{"formula": "Sr2H2Te", "sg": "I4/mmm", "xc": "optB86b-vdW", "mean atomic volume [Å³/atom]": 22.1}
{"formula": "AgIn₃As₂Se₂", "sg": "P4̄m2, no. 115", "xc": "r2SCAN+rVV10", "mean atomic volume [Å³/atom]": 27.9}
{"formula": "Ni₃RuSi₂", "sg": "P2₁/m, no. 11", "xc": "r2SCAN", "mean atomic volume [Å³/atom]": 11.4}
{"formula": "CaTi2SnO6", "sg": "Amm2", "xc": "r2SCAN", "mean atomic volume [Å³/atom]": 12.8}
{"formula": "GdIn₃", "sg": "Pm3̄m, no. 221", "xc": "r2SCAN", "mean atomic volume [Å³/atom]": 24.8}
{"formula": "AgHg₂InSe₄", "sg": "Cm, no. 8", "xc": "r2SCAN", "mean atomic volume [Å³/atom]": 28.8}
{"formula": "HfTaAlC", "sg": "P63mc", "xc": "r2SCAN", "mean atomic volume [Å³/atom]": 15.3}
{"formula": "Bi₂Ga₄O₉", "sg": "Pbam, no. 55", "xc": "r2SCAN", "mean atomic volume [Å³/atom]": 13.1, "observed": "volume = 12.96 Å³/atom (diffraction)"}
{"formula": "CsAlS₂", "sg": "C2/c, no. 15", "xc": "r2SCAN", "mean atomic volume [Å³/atom]": 28.3}
{"formula": "wurtzite aluminium arsenide", "sg": "P6₃mc, no. 186", "xc": "HSE06+D3", "mean atomic volume [Å³/atom]": 22.1, "observed": "AlAs (F-43m): volume = 22.67 Å³/atom (diffraction)"}
{"formula": "PtAg₇", "sg": "Fm3̄m, no. 225", "xc": "revTPSS", "mean atomic volume [Å³/atom]": 16.3}
{"formula": "Zr₂CuSb₃", "sg": "P4̄m2, no. 115", "xc": "PBEsol", "mean atomic volume [Å³/atom]": 21.4, "observed": "volume = 22.51 Å³/atom (diffraction)"}
{"formula": "Ac₂Ga₂Te", "sg": "R3̄m, no. 166", "xc": "rev-vdW-DF2", "mean atomic volume [Å³/atom]": 30.5}
{"formula": "Mn₂ScO₆", "sg": "P3̄1m, no. 162", "xc": "r2SCAN", "mean atomic volume [Å³/atom]": 10.2}
{"formula": "MnNi₄Al₃", "sg": "R3̄m, no. 166", "xc": "r2SCAN", "mean atomic volume [Å³/atom]": 11.8}
{"formula": "Cr₂SnSeO₈", "sg": "Cmmm, no. 65", "xc": "r2SCAN+U", "mean atomic volume [Å³/atom]": 10.3}
{"formula": "K₂Nb₅O₉", "sg": "P4/mmm, no. 123", "xc": "r2SCAN", "mean atomic volume [Å³/atom]": 12.9}
{"formula": "K4Hf5O12", "sg": "P-3m1", "xc": "HSE06", "mean atomic volume [Å³/atom]": 14.4}
{"formula": "double perovskite lanthanum magnesium titanate", "xc": "r2SCAN", "mean atomic volume [Å³/atom]": 12.2, "observed": "volume = 12.10 Å³/atom (diffraction)"}
{"formula": "mercury chromite (HgCr₂O₄)", "sg": "Fd3̄m, no. 227", "xc": "r2SCAN+U", "mean atomic volume [Å³/atom]": 11.8, "observed": "volume = 11.53 Å³/atom (293 K, diffraction)"}
{"formula": "orthorhombic zinc tin nitride", "sg": "Pna2₁, no. 33", "xc": "r2SCAN", "mean atomic volume [Å³/atom]": 13.5}
{"formula": "HfTa₂P", "sg": "Cmcm, no. 63", "xc": "r2SCAN", "mean atomic volume [Å³/atom]": 17.2}
{"formula": "LaCrTeO₆", "sg": "P3̄1c, no. 163", "xc": "r2SCAN", "mean atomic volume [Å³/atom]": 13.4}
{"formula": "La₂O₂(O₂)", "sg": "C2/m, no. 12", "xc": "HSE06", "mean atomic volume [Å³/atom]": 15.4}